{"compound": "rhombohedral YZrN2", "space_group": "R-3m, rhombohedral", "method": "DFT (PBEsol)", "average volume per atom [Å3/atom]": 12.8}
{"compound": "cubic MgInGa4S8", "space_group": "F-43m, cubic", "method": "MS-PBEl", "E_form [eV atom⁻¹]": -0.58}
{"compound": "hexagonal LiBaSb", "space_group": "P63/mmc, hexagonal", "method": "DFT-LDA", "calculated smallest direct gap [eV]": 0.851}
{"compound": "Mg4Co3PtSb4", "space_group": "P-43m", "method": "DFT (PBEsol)", "average volume per atom [Å3/atom]": 18.5}
{"compound": "hexagonal ZnAg6Al", "space_group": "P-6m2, hexagonal", "method": "DFT (PBEsol)", "E_form [eV atom⁻¹]": -0.07}
{"compound": "trigonal PtZn2", "space_group": "P-3m1, trigonal", "method": "HISS", "remark": "without LO-TO splitting", "highest-frequency Γ mode without LO–TO splitting [1/cm]": 197}
{"compound": "hexagonal YTi2Al6", "space_group": "P6/mmm, hexagonal", "method": "MACE-MPA-0 (machine-learned potential)", "lowest optical phonon frequency at Γ (imaginary shown as negative) [1/cm]": 87.81}
{"compound": "Sn5GeSiC3", "space_group": "Cm", "method": "HISS", "calculated E_gap [eV]": 0.00}
{"compound": "nitratine (NaNO3)", "space_group": "R-3c", "method": "HSE06 hybrid DFT", "average volume per atom [Å3/atom]": 12.7, "expt.": "volume = 12.69 Å³/atom (diffraction)"}
{"compound": "trigonal ordered In0.25Ga0.75P", "space_group": "P3m1, trigonal", "method": "r2SCAN meta-GGA", "lowest optical phonon frequency at Γ (imaginary shown as negative) [1/cm]": 54.28}
{"compound": "tetragonal Au4Si", "space_group": "I-42m, tetragonal", "system": "under uniaxial strain of -4.5% in the [110] direction", "method": "HSE06 hybrid DFT", "remark": "doubtful", "E_strain [meV atom⁻¹]": 5.593}
{"compound": "hexagonal WMoCrC3", "space_group": "P-6, hexagonal", "method": "BLYP", "remark": "doubtful: it includes the strain energy of another functional's geometry", "E_form [eV atom⁻¹]": -0.10}
{"compound": "rhombohedral AuAgCl6", "space_group": "R-3, rhombohedral", "method": "DFT (PBEsol)", "E_form [eV atom⁻¹]": -0.26}
{"compound": "cubic ordered Mg0.25Cd0.75Se", "space_group": "P-43m, cubic", "method": "PET-MAD-S 1.6 (machine-learned potential)", "mixing energy relative to MgSe and CdSe in the F-43m structure [meV atom⁻¹]": 2.108}
{"compound": "Cs2Sn2Br4ClI", "space_group": "Amm2", "method": "HSE06 hybrid DFT", "E_form [eV atom⁻¹]": -1.34}
{"compound": "α-tungsten monocarbide", "system": "sheared by +4.5% between the [0001] and [11-20] axes", "method": "HSE06 hybrid DFT", "remark": "without LO-TO splitting", "highest-frequency Γ mode without LO–TO splitting [1/cm]": 682}